Task: estimate the PBE result for a Ge atom occupying a Ru lattice site (Ge$_\text{Ru}$) in Ru$_{2}$Nb$_{3}$Ta$_{3}$C$_{4}$ in P$\bar{3}$m1 (with 16.7% germanium).
Answer: a-axis lattice constant 3.137 Å, c-axis lattice parameter 18.56 Å, ⟨d⟩ from the doped site to its 12 NNs 2.976 Å and ΔV/V (per-atom volumes) 0.480 %

Q: What does PBEsol give for a (11$\bar{2}$0)-oriented surface of BeSiP$_{2}$ in R3m (10.8-Å-thick slab) (remark: doubtful: the gap is so narrow that the bands may be crossed or inverted)?
A: The calculated E$_{g}$ (direct) is 0.804 eV.

Q: What does PBE give for Ca4PAsI2 in C2/m?
A: The shortest interatomic distance is 2.861 Å.

Q: What does LDA give for Ni$_{2}$CoTiSi$_{2}$ in Pmc2$_{1}$ (remark: doubtful: the average over energy may be far from the value at the Fermi level itself, and can even change the other way)?
A: The density of states within about 0.4 eV of the Fermi energy is 0.783 states/eV per atom.

Task: estimate the HSE03 result for ordered PbS$_{0.5}$Se$_{0.5}$ in R$\bar{3}$m.
Answer: calculated band-gap energy 0.81 eV
Experiment gives PbS0.5Se0.5 (alloy, Fm-3m) a band gap of 0.33 eV (300 K).

Q: What does PBE give for a (010)-oriented surface of Sn$_{2}$MgO$_{3}$ in P2$_{1}$/m (4.0-Å-thick slab)?
A: The electron affinity χ is 2.40 eV.

Q: What does r2SCAN give for Ge$_{2}$SnSiO$_{8}$ in P1 (remark: doubtful: it includes the strain energy of another functional's geometry)?
A: The alloy formation enthalpy from the C2 parent compounds GeSiO$_{4}$ and GeSnO$_{4}$ is -1.732 meV/atom.

Task: estimate the PBE result for a neutral Fe antisite on the Co site (Fe$_\text{Co}$) in FeCo in R$\bar{3}$m (32-atom supercell).
Answer: average outward breathing displacement of the defect's nearest neighbours 0.022 Å and largest displacement of a host atom 0.022 Å

Task: estimate the PBE result for the (110) surface of InN in F-43m (10.6 Å film).
Answer: electron affinity χ 4.75 eV
In experiments on InN (P63mc), the electron affinity is 5.8 eV (approximate).

Q: What does HSE06 give for a (100)-oriented surface of rutile titania in P4$_{2}$/mnm (9.2-Å-thick slab)?
A: The calculated E$_{g}$ (direct) is 3.968 eV.
As measured, bulk TiO2 (rutile, P42/mnm) has a smallest direct gap of 3.2 eV.

Task: estimate the LDA result for WTa$_{3}$C$_{4}$ in Pm$\bar{3}$m (remark: doubtful).
Answer: density of states within about 0.4 eV of the Fermi energy 0.358 states/eV per atom

Task: estimate the revPBE result for a (111) film of Al (about 12 Å thick, with Sn for the outermost Al) (remark: doubtful: the k-mesh, or the interpolation on it, may be too coarse).
Answer: density of states within about 0.2 eV of the Fermi energy 0.430 states/eV per atom

Task: estimate the HSE03 result for a (001)-oriented surface of Cd$_{2}$P$_{3}$I in C2/c (14.7-Å-thick slab) (remark: doubtful: a missing or small moment may come from starting with too little spin, or none).
Answer: calculated band-gap energy 0.00 eV
Experimentally, bulk Cd2P3I (C2/c) has a band gap of 1.74 eV (powder).

Task: estimate the PBEsol result for In$_{8}$P$_{3}$NAs$_{4}$ in R3m.
Answer: alloy formation enthalpy from the R3m parent compounds In$_{2}$PAs and In$_{2}$NAs 16.62 meV/atom

Q: What does PBEsol give for ordered Si$_{0.125}$Ge$_{0.875}$ in Cm?
A: The density of states within about 0.4 eV of the Fermi energy is 0.068 states/eV per atom and the mixing energy relative to Si and Ge in the P63/mmc structure is 5.464 meV/atom.

Task: estimate the PBEsol result for the (110) surface of Sc2ZnAl in Fm-3m (4.7 Å film).
Answer: work function Φ 3.62 eV

Q: What does PBEsol give for the (11-20) surface of hexagonal-diamond Ge in P63/mmc (10.0 Å film, hydrogen-capped)?
A: The electron affinity χ is 3.44 eV.

Task: estimate the WC result for the (111) surface of W in Im-3m (10.9 Å film).
Answer: work function Φ 4.22 eV
Experimentally, it has a work function of 4.4 eV ((111) face, effective thermionic value, recommended, thermionic emission).

Task: estimate the PBE result for Ni$_{2}$CoFe$_{2}$ in Cm.
Answer: a-axis lattice constant 8.363 Å, b 2.504 Å, c-axis lattice parameter 6.193 Å and β angle of the conventional unit cell 119.6 degrees

Q: What does LDA give for an atomically thin sheet of Bi$_{3}$SbTe$_{6}$ in Cm (1 ML)?
A: The electron affinity χ is 4.57 eV.

Q: What does PBEsol give for an Al atom occupying a Zn lattice site (Al$_\text{Zn}$) in LN-type zinc metatitanate (with 12.5% aluminum)?
A: The a-axis lattice constant is 5.053 Å, the c-axis lattice parameter is 13.72 Å, the ⟨d⟩ from the doped site to its 6 NNs is 1.931 Å and the ΔV/V (per-atom volumes) is -0.797 %.

Task: estimate the vdW-DF-cx result for the (100) surface of TiAl in P4/nmm (8.4 Å film).
Answer: work function Φ 3.56 eV

Task: estimate the PBEsol result for Al$_{2}$B$_{3}$As$_{2}$P$_{3}$ in Cm.
Answer: ΔE$_{f}$ -0.16 eV per atom

Q: What does r2SCAN give for a Sr atom occupying a Ba lattice site (Sr$_\text{Ba}$) in AlBaSi in P$\bar{6}$m2 (substituted fraction x = 1/8)?
A: The energy of substitution is 0.07 eV.